DFT results

## In<sub>5</sub>AlSb<sub>6</sub> (P3m1)
PET-OMAD-S (machine-learned potential) results
formation energy: -0.07 eV per atom

## MnSi (F-43m)
GGA-PBEsol results
remark: doubtful: it includes the strain energy of another functional's geometry
formation energy: 0.88 eV per atom
lab value: MnSi (P213): formation enthalpy = -14.48 kcal/mol, or -0.314 eV/atom (298 K)

## Ga<sub>2</sub>BiBr (R3m)
rev-vdW-DF2 results
formation energy: -0.22 eV per atom

## ordered Sn<sub>0.125</sub>Ge<sub>0.125</sub>Si<sub>0.75</sub> (P-42m), pressurized to 1.5 GPa
GGA-PBEsol results
change in volume: -1.778 %

## ordered Hf<sub>0.5</sub>Ti<sub>0.5</sub>O<sub>2</sub> (Cmmm)
LDA results
density: 7.242 g/cm³
mean distance to the nearest neighbour: 1.966 Å
lattice constant a: 6.567 Å
lattice constant b: 6.613 Å
lattice constant c: 3.066 Å
shortest distance from Ti to another atom: 1.938 Å
lab value: Hf0.5Ti0.5O2 (Pbcn): density = 7.21 g/cm³

## t-Te
MACE-MPA-0+D3(BJ) (machine-learned potential) results
remark: doubtful: it relaxed to a cell whose proportions differ from the given one's by over 8%
volume: 30.8 Å³ per atom
lab value: volume = 34.00 Å³/atom (diffraction)

## Sb2S3, sheet, +2% uniaxial strain in its plane, at right angles to a shortest lattice vector
LDA results
energy relative to the unstrained cell: 0.594 meV/atom
uniaxial stress, positive in tension: 0.242 N/m

## AgCoO<sub>2</sub> (R-3m)
MACE-MPA-0 (machine-learned potential) results
volume: 11.0 Å³ per atom

## Ga2Al3As3Sb2 (R3m), +3% biaxial strain in the (11-20) plane
GGA-PBEsol results
computed band gap: 0.00 eV

## ordered InSe<sub>0.5</sub>S<sub>0.5</sub> (R3m)
r2SCAN+rVV10 results
computed band gap: 0.86 eV

## bronze-phase TiO<sub>2</sub>
GFN1-xTB (tight binding) results
computed band gap: 2.09 eV
lab value: band gap = 3.0 eV (TiO2 (B), n-type)

## ordered CdSe<sub>0.5</sub>S<sub>0.5</sub> (P-4m2), +1.5% (001) biaxial strain, out-of-plane dimension fixed
GGA-PBE results
lowest optical phonon at the zone centre (negative if imaginary): 50.91 cm⁻¹